At the PBEsol level, Ta2AsP (space group Imm2) (+0.8% biaxial strain in the (100) plane) shows a calculated bandgap of 0.0 eV.
At the r2SCAN level, the tungsten vanadium oxide WV3O8 (space group C2/m, #12) shows an E_form of -2.6 eV atom⁻¹.
According to PBE, ordered In0.8Ga0.2P (space group Imm2, #44) (+3% strain along the [001] axis, no transverse cell relaxation) (remark: doubtful: the gap is so narrow that the bands may be inverted) has a conduction-band effective mass of 0.03 mₑ.
At the GW (G0W0@PBE) level, the indium gallium phosphide In2GaP3 (space group Imm2, #44) shows a calculated smallest valence-to-conduction band gap at the same k-point of 1.562 eV.
In the lab, Ni6BSi2 (P-62m) shows a volume of 10.38 Å³/atom (diffraction). According to PBE, Ni6BSi2 (space group P-62m) has a cell volume per atom of 10 Å^3/atom.
As measured, PbSe (Fm-3m) has a = 6.117 Å (NaCl type, 300 K) and a density of 8.1 g/cm³ (clausthalite, cubic, single crystal). According to PBEsol, rocksalt lead(II) selenide (space group Fm-3m, #225) has a lattice parameter a of 6.094 angstrom, a density of 8.398 g cm⁻³ and a mean NN distance of 3.047 angstrom.
According to PBEsol, the aluminum lead tantalum oxide AlPb2TaO6 (space group Fm-3m, #225) has a hole effective mass mh* harmonically averaged over directions of 0.429 mₑ.
Measurements on GeSb2Te4 (phase not stated) find a formation enthalpy of -92 kJ/mol. According to PW91, GeSb2Te4 (space group I-4m2) has an E_form of 0.0 eV atom⁻¹.
Experimentally, Te (P3221) has a volume of 33.99 Å³/atom (diffraction). At the r2SCAN level, trigonal tellurium shows a cell volume per atom of 36 Å^3/atom.
According to PET-OMat-S (machine-learned potential), PtPd5Ge2Si (space group Pm, #6) (-2% axial strain in the [100] direction) has a cell volume per atom of 15 Å^3/atom.
At the PBE+D3(BJ) level, ordered SnS1.5Se0.5 (space group P3m1, #156) shows a cell volume per atom of 23 Å^3/atom.
According to rev-vdW-DF2, SnZnSe2 (space group P4mm) has a cell volume per atom of 25 Å^3/atom.